Cs2CdSn3Se8 (P212121), cell and ions relaxed in r2SCAN+rVV10 | r2SCAN0 | theoretical band gap Eg: 2.88 eV; vs observed: band gap 2.16 eV (orthorhombic)
tin hexaselenohypodiphosphate (P21/c), cell and ions relaxed in r2SCAN+rVV10 | PBE0 | theoretical band gap Eg: 2.34 eV; vs observed: band gap 1.73 eV (single crystal)
Cd4P2I3 (Pbca), cell and ions relaxed in r2SCAN+rVV10 | G0W0@HSE06 | theoretical band gap Eg: 2.67 eV
defect stannite HgIn2Te4, cell and ions relaxed in r2SCAN+rVV10 | DD-r2SCANH with spin-orbit coupling | theoretical band gap Eg: 1.06 eV; vs observed: band gap 0.9 eV (defect stannite, single crystal, 300 K, direct, E perpendicular to c, electroreflectance)
Y3Al5O12 garnet | DFT (r2SCAN) | theoretical band gap Eg: 5.11 eV; vs observed: optical gap 6.9 eV (295 K, host exciton peak)
perovskite calcium metastannate | vdW-DF3-opt2 | theoretical band gap Eg: 2.53 eV; vs observed: optical gap 4.44 eV (perovskite)
spodumene (LiAlSi2O6) | r2SCAN+rVV10 | theoretical band gap Eg: 6.45 eV
vacancy-ordered double perovskite cesium hexabromotellurate(IV), cell and ions relaxed in r2SCAN+rVV10 | G0W0@r2SCAN | theoretical band gap Eg: 3.44 eV; vs observed: optical gap 2.68 eV (powder, UV-visible absorption)
wakefieldite-(Nd) (neodymium orthovanadate), using the r²SCAN-relaxed structure | PBE0 (remark: 4f levels left out) | theoretical band gap Eg: 5.29 eV; vs observed: optical gap 3.72 eV (zircon, single crystal, 298 K, direct, optical absorption)
pyrite FeS2 (Pa-3), on the r2SCAN structure | r2SCAN's gap plus its shift to 300 K, by r2SCAN's harmonic phonons, and in part a learned potential's expansion of a structure that it relaxed and DFT didn't | theoretical band gap Eg: 0.81 eV
manganese(II) metasilicate clinopyroxene | revPBE | theoretical band gap Eg: 2.51 eV
La3CuGeSe7 (P63), cell and ions relaxed in r2SCAN+rVV10 | PBE0 | theoretical band gap Eg: 2.81 eV; vs observed: band gap 2.0 eV (hexagonal, approximate value)
spinel manganous ferrite (Fd-3m), based on the r²SCAN + U crystal structure | LC-ωPBE | theoretical band gap Eg: 6.54 eV; vs observed: MnFe2O4 (Fd-3m): band gap 1.5 eV (nanostructure, 6 nm, diffuse reflectance)
Hg3Se2Br2 (C2/m) | hybrid DFT (HSE06) | theoretical band gap Eg: 2.55 eV; vs observed: band gap 2.22 eV (direct)
BeAlSiO4(OH) (P21/c) | r2SCAN0 | theoretical band gap Eg: 8.85 eV
lanthanum copper oxyselenide (P4/nmm), using the r²SCAN-relaxed structure | r2SCANh | theoretical band gap Eg: 2.58 eV; vs observed: band gap 2.8 eV (direct)
demicheleite-(I) (bismuth thioiodide), cell and ions relaxed in r2SCAN+rVV10 | G0W0@r2SCAN | theoretical band gap Eg: 2.73 eV; vs observed: band gap 1.63 eV (band-edge photoluminescence peak at room temperature)
LaVI5O16 (P21/c) | HSE06+D3 | theoretical band gap Eg: 3.59 eV
tetragonal CsAuI3 perovskite, cell and ions relaxed in r2SCAN+rVV10 | G0W0@HSE06 | theoretical band gap Eg: 0.90 eV; vs observed: band gap 1.31 eV
3R-zirconium(II) chloride | vdW-DF3-opt2 | theoretical band gap Eg: 0.80 eV
iridarsenite (IrAs2) (P21/c), on the r2SCAN structure | r2SCANh | theoretical band gap Eg: 1.34 eV; vs observed: optical gap 1.0 eV (298 K, approximate)
lithium trihydrogen selenite (Pc), using the r²SCAN-relaxed structure | r2SCANh | theoretical band gap Eg: 5.63 eV; vs observed: optical gap 4.9 eV (single crystal, 293 K, optical absorption edge)
Cs2ZnSn3Se8 (P212121), cell and ions relaxed in r2SCAN+rVV10 | r2SCANh | theoretical band gap Eg: 2.07 eV; vs observed: band gap 2.12 eV (orthorhombic)
Na2Be4(B2O5)(BO3)2 (P1), using the r²SCAN-relaxed structure | hybrid DFT (HSE06) | theoretical band gap Eg: 6.85 eV
crednerite (CuMnO2), based on the r²SCAN + U crystal structure | hybrid DFT (HSE06) | theoretical band gap Eg: 1.91 eV
δ-aluminium oxide hydroxide (Pmn21) | PBE0 | theoretical band gap Eg: 8.63 eV
sphalerite-type cadmium(II) telluride | BEEF-vdW | theoretical band gap Eg: 0.54 eV; vs observed: band gap 1.5 eV (sphalerite, at Γ)
post-perovskite CaPtO3 | r2SCANh | theoretical band gap Eg: 2.69 eV
wurtzite GaN (P63mc), on the r2SCAN structure | DD-RSH-CAM with spin-orbit coupling | theoretical band gap Eg: 3.62 eV; vs observed: band gap 3.4 eV (wurtzite, optical)
tetragonal TlSe (I4/mcm), on the r2SCAN+rVV10 structure | QSGW | theoretical band gap Eg: 0.96 eV; vs observed: band gap 0.74 eV (298 K)
tarapacaite (dipotassium chromate) | r2SCAN0 | theoretical band gap Eg: 5.73 eV
BaMn2Sb2 (I4/mmm) | HSEsol | theoretical band gap Eg: 0.73 eV; vs observed: band gap 0.41 eV (tetragonal ThCr2Si2-type, four-probe electrical resistivity)